[r2SCAN] Ti₂TaAl₉ [Fmmm, no. 69]: lattice constant a = 5.409 Å, lattice constant b = 8.558 Å, lattice constant c = 16.22 Å, density = 4.595 g/cm³, mean distance to the nearest neighbour = 2.695 Å
[r2SCAN] LiF3 [R-3m] (remark: doubtful: it relaxed to a cell whose proportions differ from the given one's by over 8%): calculated band gap = 2.41 eV
[MS2] ScInAl2N4 [P2/m]: volume = 10.1 Å³/atom
[HSE06] KLaSn₂O₆ [C2/m, no. 12]: volume = 18.6 Å³/atom
[PBEsol] RhPdZnAl [P4mm, no. 99], +1.5% [110] uniaxial strain: volume = 13.5 Å³/atom
[r2SCAN] SrVNiAs₂ [I-4m2, no. 119]: net moment = 0.24 μB/atom
[SevenNet-0 (machine-learned potential)] Zn4OS3 [P-43m]: volume = 18.0 Å³/atom
[r2SCAN] Cu₂HgSiS₄ [I-42m, no. 121]: energy of formation = -0.51 eV/atom
[BEEF-vdW] CuIn2AsSe2 [I-4m2], +3% biaxial strain in the (001) plane, other dimensions held: lowest optical phonon at the zone centre (negative if imaginary) = 43.07 cm⁻¹
[PBEsol] IrB [P63/mmc]: phonon-limited resistivity at 300 K = 7.4 μΩ cm
[r²SCAN+D3(BJ)-ATM] Li₂ZnGeS₄ [I-42m, no. 121] (remark: doubtful): hole mass (harmonic mean over directions) = 1.351 m_e
[PBEsol] YSc3Al4Ge4 [Cm]: density of states within about 0.4 eV of the Fermi level = 0.338 states/eV per atom
[PBEsol] L12 FePt₃ [Pm-3m, no. 221], +3% [110] uniaxial strain (remark: not the ground state): net moment = 1.07 μB/atom; vs experiment: unstrained Fe0.25Pt0.75 (alloy, Fm-3m): saturation moment per atom = 0.94 μB (4.2 K, magnetization)
[HSE06] TaNb₃PN₃ [Cm, no. 8]: energy of mixing from TaNb3P4 and TaNb3N4 in the Cm structure = 206.7 meV/atom
[PBEsol] CdCuSb₂ [Amm2, no. 38] (remark: without LO-TO splitting): top optical phonon = 196 cm-1
[vdW-DF] ZrNb₂ReS₈ [P3m1, no. 156], (0001) biaxial strain, ε = -0.8% (remark: doubtful: a missing or small moment may come from starting with too little spin, or none): largest spin moment on one atom = 0.080 μB
[LDA] PbAt₂ [P6₃mc, no. 186] (remark: without LO-TO splitting): top optical phonon = 115 cm-1
[HSE06] TiAuNiAl [F-43m, no. 216]: density of states within about 0.2 eV of the Fermi level = 0.413 states/eV per atom, mean Fermi velocity = 5.404 10⁵ m/s
[r2SCAN] CaMg₂Sb₂ [P-3m1, no. 164]: energy of formation = -0.88 eV/atom
[r2SCAN] Ga₃P₂Sb [P3m1, no. 156] (remark: without LO-TO splitting): top optical phonon = 366 cm-1; vs experiment: Ga3P2Sb (alloy, F-43m): highest zone-centre phonon = 335 cm⁻¹ (film, Raman scattering)
[PET-MAD-S 1.6 (machine-learned potential)] Ca₃Ag₂Al [Cmmm, no. 65] (remark: without LO-TO splitting): top optical phonon = 240 cm-1
[LDA] SrCu₂Sn [R-3m, no. 166] (remark: doubtful: it includes the strain energy of another functional's geometry): energy of formation = -0.25 eV/atom
[LDA] MnAlF₅ [Immm, no. 71], (100) biaxial strain, ε = +1.6%: calculated band gap = 2.11 eV
[HSE06] cubic indium phosphide [F-43m, no. 216], sheared by +3.6% between the [110] and [001] axes: calculated smallest direct gap = 1.254 eV; vs experiment: unstrained InP (zincblende, F-43m): band gap = 1.34 eV (300 K, direct)
[r²SCAN+rVV10] ordered VS₁.₅Se₀.₅ [Pm, no. 6]: volume = 18.3 Å³/atom
[PBEsol0] Rb₂CaCdF₆ [Fm-3m, no. 225]: calculated band gap = 7.78 eV
[LDA] 3R-MoSe2 [R3m], -2% uniaxial strain along [11-20]: energy relative to the unstrained cell = 4.578 meV/atom, uniaxial stress, positive in tension = -3.819 GPa
[LDA] TiNi₃Cu₂ [P4/mmm, no. 123]: density of states within about 0.2 eV of the Fermi level = 0.514 states/eV per atom
[PBEsol] RbSnAlF₆ [P1, no. 1]: lowest optical phonon at the zone centre (negative if imaginary) = 52.93 cm⁻¹, mean electronic relative permittivity = 2.466, long-wavelength refractive index (mean over directions) = 1.570
[PBEsol] Eu₂AgMg [Amm2, no. 38] (remark: doubtful): density of states within about 0.2 eV of the Fermi level = 1.328 states/eV per atom
[PBEsol+DMFT] BaNi [P63/mmc]: largest lasting moment of a d shell in the paramagnet = 0.123 μB, largest instantaneous moment of a d shell = 0.899 μB, mass enhancement of the quasiparticles = 1.393
[GW (G0W0@r²SCAN)] Mg4SSe3 [R3m]: calculated band gap = 4.47 eV